MACE-MPA-0+D3(BJ) (machine-learned potential) run on 2H-SnS2 (space group P-3m1), -0.5% biaxial strain in the (0001) plane (remark: without LO-TO splitting) finished: highest Γ-point phonon frequency = 323 1/cm [expt.: unstrained SnS2 (P-3m1): highest zone-centre phonon 339 cm⁻¹ (single crystal, room-temperature far-infrared reflectivity)]
LDA run on NiPtF6 (space group R-3) finished: hole effective mass (harmonic mean over directions) = 4.601 mₑ, maximum local spin moment = 1.536 μB
HSE06@PBE run on YAlN2 (space group R3m) finished: computed band-gap energy = 2.9 eV
GGA-PBE run on ZrSiO4 (zirconium orthosilicate) (space group P-421m) finished: frequency of the lowest Γ-point optical mode (negative values denote imaginary frequencies) = 36.16 1/cm, average high-frequency dielectric constant = 4.617, long-wavelength refractive index n∞ averaged over polarisation directions = 2.149, linear birefringence (e-ray index minus o-ray index) = 0.108 [expt.: ZrSiO4 (phase not stated): electronic permittivity 3.8 (refractive index squared); ZrSiO4 (zircon, I41/amd): refractive index 1.925 (at 589 nm), size of the birefringence 0.059 (at 589 nm)]
r²SCAN run on TiWC2 (space group R-3m), at the lattice parameters of ZrWC2 finished: computed band-gap energy = 0.0 eV
HSE06@PBE run on GeSSe, 2D form, at the lattice parameters of SnSSe (remark: doubtful) finished: ionisation energy = 7.1 eV
GGA-PBEsol run on CdZn3SeTe3 (space group Pmm2) finished: volume = 28 Å3/atom
HSE03 run on Li2SrTaNbO7 (space group Cmmm) finished: computed lowest direct band-gap energy E_dir = 2.986 eV
B3LYP run on Pt3TeO6 (space group R3) finished: computed lowest direct band-gap energy E_dir = 0.747 eV
GGA-PBE run on CdZnTe2 (space group P3m1) finished: volume = 33 Å3/atom
SevenNet-0 (machine-learned potential) run on Ru2CoNiSi8 (space group R-3m) finished: C44 = 10.62 GPa
PET-OMAD-S (machine-learned potential) run on MgScSe2I (space group I-4m2) finished: frequency of the lowest Γ-point optical mode (negative values denote imaginary frequencies) = 35.08 1/cm
PBE+D3(BJ) run on Al2SeS (space group P-6m2), biaxially strained by +2.25% in the (0001) plane, cell otherwise fixed finished: strain energy Es = 8.775 meV per atom, mean biaxial stress (tension positive) = 2.667 GPa
r2SCAN+rVV10 run on Pb2Ge2Se3Te3 (space group Cm) finished: electronic DOS in a window of about ±0.2 eV centered on the Fermi energy = 0.510 states/eV per atom
GGA-PBE run on BaSrF2Cl2 (space group Imma), uniaxially strained by +1.5% along [001] finished: me* = 0.59 mₑ
CHGNet 0.3.0 (machine-learned potential) run on cubic PbZrO3 (space group Pm-3m) finished: volume = 15 Å3/atom [expt.: PbZrO3 (Pbam): volume 14.27 Å³/atom (100 K, diffraction)]
PBE0 run on 4H-germanium, (0001) biaxial strain, ε = -1.5% finished: computed lowest direct band-gap energy E_dir = 1.153 eV
GGA-PBEsol run on RuCoRh (space group I4mm), on the lattice of RuCoNi finished: direction-averaged ρλ = 4.346 10⁻¹⁶ Ω m², ab-plane ρ × λ = 3.633 10⁻¹⁶ Ω m², bulk resistivity × MFP, c direction = 7.158 10⁻¹⁶ Ω m²
GGA-PBEsol run on YScSi2O7 (space group C2) finished: volume = 12 Å3/atom
vdW-DF-cx run on wurtzite indium(III) nitride (space group P63mc) finished: volume = 16 Å3/atom [expt.: volume 15.39 Å³/atom (diffraction)]
GGA-PBEsol run on WTiO4 (space group P2/c) finished: volume = 11 Å3/atom
GGA-PBEsol run on TiSiC2 (space group P63mc), on the lattice of NbSiC2 finished: computed band-gap energy = 0.7 eV
GGA-PBE run on Ir2Si3 (space group P-3m1) finished: electronic DOS in a window of about ±0.2 eV centered on the Fermi energy = 0.235 states/eV per atom
GGA-PBE run on PbGeCSe (space group P3m1) finished: electronic DOS in a window of about ±0.2 eV centered on the Fermi energy = 0.345 states/eV per atom, average vF = 8.002 10⁵ m/s